DFT results

terbium orthoferrite (space group Pnma) | r²SCANh | E$_{f}$: -2.9 eV per atom [experiment: formation enthalpy -1384 kJ/mol, or -2.869 eV/atom (compiled experimental thermochemistry)]
Rb2CO3 (space group P21/c) | rVV10 | E$_{f}$: -1.9 eV per atom [experiment: formation enthalpy -269.6 kcal/mol, or -1.949 eV/atom (298 K)]
Zn$_{2}$PN$_{3}$ (space group Cmc2$_{1}$) | r²SCANh | calculated E$_{g}$^dir: 4.76 eV
pyrite-type silicon diphosphide | AM05 | unit cell dimension a: 5.680 Å [experiment: a = 5.704 Å (cubic pyrite-type, powder X-ray diffraction)]
spinel ZnGa2O4 (space group Fd-3m) | DFT-PBEsol | electronic dielectric constant: 4.25 [experiment: electronic permittivity 3.78 (single crystal, infrared ellipsometry)]
rock-salt sodium chloride | r²SCAN+rVV10 | zone-center transverse-optic mode frequency ω$_{TO}$: 184 cm-1 [experiment: zone-centre TO phonon 166.5 cm⁻¹ (NaCl type, infrared absorption)]
scheelite strontium tungstate | SCAN | unit cell dimension a: 5.402 Å | unit-cell parameter c: 11.870 Å [experiment: a = 5.419, c = 11.955 Å (scheelite, 303 K, X-ray powder diffraction)]
C15 ScAl2 (space group Fd-3m) | vdW-DF-cx | E$_{f}$: -0.5 eV per atom [experiment: formation enthalpy -141.6 kJ/mol (reaction calorimetry)]
neodymium aluminate (space group R$\bar{3}$c) | HSE06+D3 (remark: of the electrons alone, at long wavelengths) | refractive index: 2.02 | refractive index anisotropy (Δn): 0.0251
intermetallic Ce$_{3}$Pd$_{3}$Bi$_{4}$ (space group I$\bar{4}$3d) | SCAN | E$_{f}$: -0.9 eV per atom
3R-ZrCl2 (space group R3m) | r²SCAN+D4 | average volume per atom: 22 A^3/atom [experiment: volume 21.33 Å³/atom (diffraction)]
Bi$_{2}$I$_{4}$O$_{13}$ (space group P2$_{1}$2$_{1}$2$_{1}$) | PBE+D3 | average volume per atom: 16 A^3/atom [experiment: volume 15.62 Å³/atom (163 K, diffraction)]
cubic zirconia (space group Fm$\bar{3}$m) | r²SCANh | calculated band gap E$_{g}$: 4.8 eV [experiment: band gap 5.8 eV (cubic fluorite, indirect)]
LiFePO4 (space group Pnma) | HSE06+D3 (remark: D3 may have made this false) | E$_{f}$: -2.3 eV per atom [experiment: formation enthalpy -1616 kJ/mol (triphylite, 298 K)]
Cu3Mg(OH)6Cl2 (space group P-3m1) | BLYP (remark: in its own antiferromagnetic order) | net spin moment: 0.0 μ_B/atom
graphite (carbon) (space group P6$_{3}$/mmc) | rev-vdW-DF2 | average volume per atom: 9 A^3/atom [experiment: volume 8.82 Å³/atom (diffraction)]